Computed values

- WMo<sub>2</sub>N<sub>3</sub> in C2/m, No. 12, -1.2% uniaxial strain along [001]: SevenNet-0 (machine-learned potential) volume per atom 10 Å3/atom
- ZrPtS<sub>4</sub> in P2/m, No. 10, -2% biaxial strain in the (100) plane: rev-vdW-DF2 conduction-band effective mass 0.40 mₑ
- InScO<sub>3</sub> in P6<sub>3</sub>/mmc, No. 194, on the lattice of InGaO3: PET-OMat-S (machine-learned potential) lowest optical-branch frequency at the BZ center (negative for an imaginary mode) 69.22 cm-1
- Ga<sub>4</sub>NAs<sub>2</sub>Sb in Pmm2, No. 25: PBEsol volume per atom 21 Å3/atom
- Zn<sub>2</sub>SSe in P3m1, No. 156, +1.5% uniaxial strain along [11-20], other dimensions held: HSE06@PBE theoretical E<sub>g</sub>^dir 2.310 eV
- SnO2, sheet, +2% uniaxial strain in its plane, at right angles to a shortest lattice vector, other dimensions held: vdW-DF2 conduction-band effective mass 0.35 mₑ
- Rb4PtPdF12 in R-3m: SCAN theoretical bandgap 2.1 eV
- NbSbI in P3m1, No. 156: r2SCAN average DOS within approximately ±0.2 eV of the Fermi level 0.766 states/eV per atom, average electron speed at the Fermi level 3.782 10⁵ m/s
- SnSiO4 in C2221, +1.6% uniaxial strain along [100]: PBE ε(0) 5
- B2 YZn in Pm-3m, No. 221: PBE volume per atom 23 Å3/atom; vs experiment: volume = 22.90 Å³/atom (diffraction)
- SnCd<sub>4</sub>S<sub>4</sub>Se in I-4m2, No. 119: PET-OMAD-S (machine-learned potential) lowest optical-branch frequency at the BZ center (negative for an imaginary mode) -43.35 cm-1
- MnZrO3 in R3c, -1% biaxial strain in the (0001) plane: MACE-MPA-0 (machine-learned potential) elastic strain energy 2.311 meV/atom, mean in-plane stress σ<sub>∥</sub> (positive = tensile) -2.837 GPa
- Rb2TaCl6 in Fm-3m: PBEsol polycrystalline Poisson's ratio ν (Hill average) 0.260, longitudinal sound velocity v<sub>l</sub> (polycrystalline) 2.575 km/s, speed of sound (shear waves, polycrystal) 1.467 km/s, Debye temperature from elastic constants 161.2 K
- Al3V3N8 in P-6, -1.6% uniaxial strain along [1-100]: PBEsol (remark: doubtful) average DOS within approximately ±0.4 eV of the Fermi level 0.163 states/eV per atom
- Li<sub>6</sub>SiWO<sub>8</sub> in Pm, No. 6: HSE06@PBE theoretical E<sub>g</sub>^dir 5.308 eV
- vacancy-ordered double perovskite Cs2PdI6: HSEsol theoretical bandgap 0.5 eV
- YHg in Pm-3m: r2SCAN average electron speed at the Fermi level 5.057 10⁵ m/s
- LuYIn<sub>4</sub>Ga<sub>2</sub> in Pmm2, No. 25: PBEsol volume per atom 22 Å3/atom
- BaPt<sub>5</sub> in P6/mmm, No. 191, +1.5% biaxial strain in the (0001) plane: r2SCAN (remark: doubtful) elastic strain energy 5.437 meV/atom
- MgCd2SeTe2 in P3m1: r2SCAN volume per atom 32 Å3/atom
- V<sub>2</sub>CO in R-3m, No. 166, at 3 GPa: PBEsol ΔV/V<sub>0</sub> -1.076 %
- MgSnO<sub>2</sub> in Cm, No. 8: PBE E<sub>f</sub> -1.8 eV/atom
- LiPdGa<sub>2</sub> in Fm-3m, No. 225, at 15 GPa: LDA average DOS within approximately ±0.2 eV of the Fermi level 0.215 states/eV per atom, average electron speed at the Fermi level 10.73 10⁵ m/s
- TiYTa<sub>2</sub>O<sub>8</sub> in C2, No. 5: HSE03 maximum spin magnetic moment on a single atom 0.772 μB